L12 ThRh3; r2SCAN; unit-cell parameter a 4.103 Å [measured: a = 4.173 Å (diffraction)]
ordered Hf0.5Zr0.5SSe (Cm); PBE+D3(BJ); unit-cell parameter a 13.41 Å; lattice constant b 3.674 Å; lattice parameter c 6.356 Å; D_calc 5.924 g/cm³; average nearest-neighbor distance ⟨d_NN⟩ 2.581 Å; β (conventional cell) 118.3 deg
β-MoSi2 (P6222), B substituting for Si, 1 in 18; PBEsol; unit-cell parameter a 4.566 Å; lattice parameter c 6.486 Å; average distance from the dopant site to its 10 nearest neighbors 2.538 Å; change in average atomic volume -1.571 %
germanium-I; PBE; unit-cell parameter a 5.760 Å; D_calc 5.050 g/cm³; average nearest-neighbor distance ⟨d_NN⟩ 2.494 Å; mean separation ⟨d⟩ between germanium and its 4 closest neighbors 2.494 Å [measured: a = 5.65 Å (single crystal, 300 K), density 5.3267 g/cm³ (diamond, 300 K)]
ordered In0.5Ga0.5Se0.5Te0.5 (P3m1); PBE+D3(BJ); unit-cell parameter a 4.054 Å; lattice parameter c 33.42 Å
Nb2Cr2CN (P4mm), F_N center, 1 in 4; PBEsol; unit-cell parameter a 3.052 Å; lattice parameter c 7.250 Å; average distance from the dopant site to its 6 nearest neighbors 2.282 Å; change in average atomic volume 1.361 %
rock salt sodium fluoride (Fm-3m); PBEsol; unit-cell parameter a 4.628 Å [measured: a = 4.62 Å (298 K, x-ray diffraction)]
β-Si3N4 (P63/m); PBEsol; unit-cell parameter a 7.629 Å; lattice parameter c 2.912 Å [measured: a = 7.601, c = 2.906 Å (200 K, diffraction)]
Fe6GaBi (P-6m2); PBEsol; unit-cell parameter a 5.314 Å; lattice parameter c 4.233 Å
Ti3WSi8 (Pm); PBE; unit-cell parameter a 3.525 Å; lattice constant b 7.158 Å; lattice parameter c 7.027 Å
rock salt zirconium mononitride, H_N center, 1 in 16; PBEsol; unit-cell parameter a 4.551 Å; average distance from the dopant site to its 6 nearest neighbors 2.296 Å; change in average atomic volume -0.074 %
ordered Ga0.5Al0.5As0.5Sb0.5 (R3m); PBE; unit-cell parameter a 4.223 Å; lattice parameter c 20.76 Å
ordered Zr0.25Ti0.75N (C2/m), Pb_Ti center (site 1 of 2), 16.7% Pb; PBEsol; unit-cell parameter a 10.22 Å; lattice constant b 3.163 Å; lattice parameter c 5.501 Å; average distance from the dopant site to its 6 nearest neighbors 2.398 Å; change in average atomic volume 9.880 %
TaN (P63/mmc); r2SCAN; unit-cell parameter a 2.952 Å; lattice parameter c 5.645 Å [measured: a = 3.048, c = 4.918 Å (diffraction)]
h-scandium mononitride (P63/mmc); PBEsol; unit-cell parameter a 3.691 Å; lattice parameter c 4.451 Å; D_calc 3.729 g/cm³; average nearest-neighbor distance ⟨d_NN⟩ 2.131 Å; minimum nearest-neighbour distance 2.131 Å [measured: ScN (cubic, Fm-3m): density 4.21 g/cm³ (theoretical (fully dense) density)]
Zr6CN3 (R3), F_N center (site 1 of 3), 1 in 9; PBE; unit-cell parameter a 5.698 Å; lattice parameter c 15.89 Å; average distance from the dopant site to its 6 nearest neighbors 2.406 Å; change in average atomic volume 0.894 %
Li2GeWO6 (R-3); PBE; unit-cell parameter a 5.069 Å; lattice parameter c 13.23 Å; D_calc 6.199 g/cm³; average nearest-neighbor distance ⟨d_NN⟩ 1.927 Å; minimum nearest-neighbour distance 1.912 Å
Mo2VReS8 (Pmm2); rev-vdW-DF2; unit-cell parameter a 3.172 Å; lattice constant b 11.86 Å; lattice parameter c 5.483 Å
half-Heusler ScPtSb; PBEsol; unit-cell parameter a 6.312 Å; D_calc 9.557 g/cm³; average nearest-neighbor distance ⟨d_NN⟩ 2.733 Å; mean separation ⟨d⟩ between platinum and its 8 closest neighbors 2.733 Å [measured: a = 6.312 Å (powder)]
ordered NbSe1.75Te0.25 (P3m1), Sb_Nb center (site 4 of 4), 1 in 12; PBE+D3(BJ); unit-cell parameter a 3.487 Å; lattice parameter c 24.77 Å; average distance from the dopant site to its 6 nearest neighbors 2.806 Å; change in average atomic volume 2.233 %
TaSiC2 (P3m1), As substituting for C (next to 1 Si and 3 Ta), 6.25% As; PBEsol; unit-cell parameter a 3.226 Å; lattice parameter c 11.18 Å; average distance from the dopant site to its 4 nearest neighbors 2.385 Å; change in average atomic volume 3.454 %
L12 LaTl3 (Pm-3m), Cd substituting for Tl, 1 in 24; PBEsol; unit-cell parameter a 4.785 Å; average distance from the dopant site to its 12 nearest neighbors 3.355 Å; change in average atomic volume -0.340 %
MnSi2 (I4/mcm), As substituting for Si, 1 in 16; PBE; unit-cell parameter a 5.689 Å; lattice parameter c 4.693 Å; average distance from the dopant site to its 5 nearest neighbors 2.470 Å; change in average atomic volume 0.907 %
La2AuAgSb4 (P-4m2); PBEsol; unit-cell parameter a 4.394 Å; lattice parameter c 10.52 Å
NiSb2 (Pnnm); PBE; unit-cell parameter a 5.235 Å; lattice constant b 6.365 Å; lattice parameter c 3.887 Å [measured: a = 5.184, b = 6.318, c = 3.481 Å (diffraction, on the paper's own axes)]
ScSbSe2Te (R3m); PBE+D3(BJ); unit-cell parameter a 3.984 Å; lattice parameter c 28.62 Å; D_calc 5.728 g/cm³; average nearest-neighbor distance ⟨d_NN⟩ 2.791 Å; average layer spacing d_avg 9.541 Å
Sc2Ge2Te5 (P-3m1), Hf_Sc center, 1 in 8; rev-vdW-DF2; unit-cell parameter a 4.151 Å; lattice parameter c 17.12 Å; average distance from the dopant site to its 6 nearest neighbors 2.926 Å; change in average atomic volume -0.484 %
TaSi3C4 (P3m1); PBEsol; unit-cell parameter a 3.135 Å; lattice parameter c 10.60 Å; D_calc 5.765 g/cm³; average nearest-neighbor distance ⟨d_NN⟩ 1.920 Å; minimum nearest-neighbour distance 1.895 Å
HfSnS2Se2 (C2), Al substituting for Sn, 1 in 5; PBE; unit-cell parameter a 8.706 Å; lattice constant b 10.60 Å; lattice parameter c 6.026 Å; average distance from the dopant site to its 4 nearest neighbors 2.333 Å; change in average atomic volume -0.951 %
Ti3SeS2 (Cm); PBEsol; unit-cell parameter a 8.625 Å; lattice constant b 3.270 Å; lattice parameter c 6.526 Å; D_calc 5.276 g/cm³; average nearest-neighbor distance ⟨d_NN⟩ 2.453 Å; β (conventional cell) 101.3 deg
rhombohedral barium titanium oxide, N_O center, 8.33% N; PBE; unit-cell parameter a 5.752 Å; lattice parameter c 7.100 Å; mean dopant–nearest-neighbour distance 2.017 Å; change in average atomic volume 0.663 %
platinum digermanide (PtGe2) (Pnnm); PBE; unit-cell parameter a 5.830 Å; lattice constant b 6.267 Å; lattice parameter c 2.991 Å; D_calc 10.34 g/cm³; average nearest-neighbor distance ⟨d_NN⟩ 2.533 Å; minimum nearest-neighbour distance 2.533 Å [measured: a = 5.779, b = 6.197, c = 2.914 Å (diffraction, on the paper's own axes)]